{"compound": "Li4Al4Si4H", "space_group": "R3m, #160", "method": "r²SCAN", "volume [Å³/atom]": 16.1}
{"compound": "Th2CN", "space_group": "I4_1/amd, #141", "method": "r²SCAN", "volume [Å³/atom]": 18.4}
{"compound": "bismuth magnesium titanate (Bi2MgTiO6)", "space_group": "R3, #146", "method": "r²SCAN", "volume [Å³/atom]": 12.6}
{"compound": "LiGa2TaO6", "space_group": "R3, #146", "method": "r²SCAN", "volume [Å³/atom]": 10.1}
{"compound": "PuNi", "space_group": "Cmcm, #63", "method": "r²SCAN", "volume [Å³/atom]": 19.6}
{"compound": "LiGaSnO4", "space_group": "P4122", "method": "r2SCAN+rVV10", "volume [Å³/atom]": 10.7}
{"compound": "cadmium tellurate (CdTeO4)", "space_group": "P2/c, #13", "method": "r2SCAN+rVV10", "volume [Å³/atom]": 12.6}
{"compound": "LaPdP", "space_group": "P6_3/mmc, #194", "method": "r²SCAN", "volume [Å³/atom]": 21.1}
{"compound": "Ga4As2Se3", "space_group": "Imm2, #44", "method": "r2SCAN+rVV10", "volume [Å³/atom]": 23.9}
{"compound": "CaTa3Mo2N4", "space_group": "P2_1/m, #11", "method": "GGA-PBE", "volume [Å³/atom]": 12.3}
{"compound": "EuZn2P2", "space_group": "P-3m1", "method": "r²SCAN", "volume [Å³/atom]": 19.7}
{"compound": "NaScTiO4", "space_group": "Pnma, #62", "method": "r²SCAN", "volume [Å³/atom]": 11.1}
{"compound": "SrMgGeO4", "space_group": "Pnma, #62", "method": "r²SCAN", "volume [Å³/atom]": 14.0}
{"compound": "LiBiO2", "space_group": "R-3m", "method": "r2SCAN+rVV10", "volume [Å³/atom]": 13.1, "experiment": "LiBiO2 (Ibam): volume 14.51 Å³/atom (diffraction)"}
{"compound": "Ba2PbMnO6", "space_group": "Fm-3m, #225", "method": "r2SCAN+U", "volume [Å³/atom]": 13.7}
{"compound": "CsRbPtGe", "space_group": "P21/m", "method": "r2SCAN+rVV10", "volume [Å³/atom]": 36.6}